Formula, Symmetry, System, experiment, Theory, Remark, V/N [A^3/atom]
Au2Ag2Ga, No. 127, -3% uniaxial strain along [110], -, DFT (r2SCAN), -, 18.5
NdBiTe, No. 129, -, -, DFT (PBEsol), "doubtful: the run may have ended in a false, metastable or unconverged electronic or spin state", 29.7
SrSnCuSe3, No. 11, -, -, PET-OMat-S (machine-learned potential), -, 26.1
TaCoAgAl, No. 216, -, -, DFT-LDA, -, 14.3
ordered Mg0.5Cd0.5Se, No. 123, -, -, BEEF-vdW, -, 22.9
ScSe4, P4/mcc, -, -, DFT (PBEsol), -, 23.0
ordered Sb2SSe0.5Te1.5, No. 44, -, -, DFT (r2SCAN), -, 29.3
Ti3NbCu2, No. 123, -, -, DFT (PBEsol), -, 14.9
GaAl2N3, No. 44, -, -, DFT (r2SCAN), -, 10.7
Ca2CuO3, No. 71, at 20 GPa, Ca2CuO3 (Immm) at ambient pressure: volume 12.56 Å³/atom (diffraction), DFT (PBEsol), -, 10.7
C2H7N3O2, No. 2, -, "volume 7.98 Å³/atom (293 K, diffraction)", PET-OMAD-S+D3(BJ) (machine-learned potential), -, 7.6
Al3BN2Sb2, No. 6, -, -, r²SCAN+D3(BJ), -, 16.5
Mn2Ni4PtPd, No. 47, +1.5% biaxial strain in the (001) plane, -, hybrid DFT (HSE06), -, 13.4
Ba2PbTe3, P-3m1, -, -, DFT (r2SCAN), -, 40.9
HfMnGaC, No. 187, -, -, MACE-MPA-0 (machine-learned potential), -, 13.6
RbMgAgTe2, No. 119, -, -, PET-MAD-S 1.6 (machine-learned potential), -, 32.0
C4H4N6S2, No. 15, at 4 GPa, "C4H4N6S2 (C2/c) at ambient pressure: volume 11.82 Å³/atom (293 K, diffraction)", r²SCAN+D3(BJ), -, 9.7
Ca8Ni3Pt, No. 6, -1.6% uniaxial strain along [001], -, PET-MAD-S 1.6 (machine-learned potential), -, 29.3
PtNb2S6, No. 2, C2/m order, -, r²SCAN+D3(BJ), -, 19.5
CoGe2, C2/m, -, -, DFT (r2SCAN), -, 14.3
Sr2RuS4, No. 139, at 2 GPa, -, DFT (PBEsol), -, 21.5
NbMnFeGa, P-43m, -, -, DFT (PBEsol), -, 12.7
SnPt2S3Se3, No. 156, -, -, HSE06+D3, -, 21.3
LaPtInO6, P312, -, -, MACE-MPA-0 (machine-learned potential), -, 14.7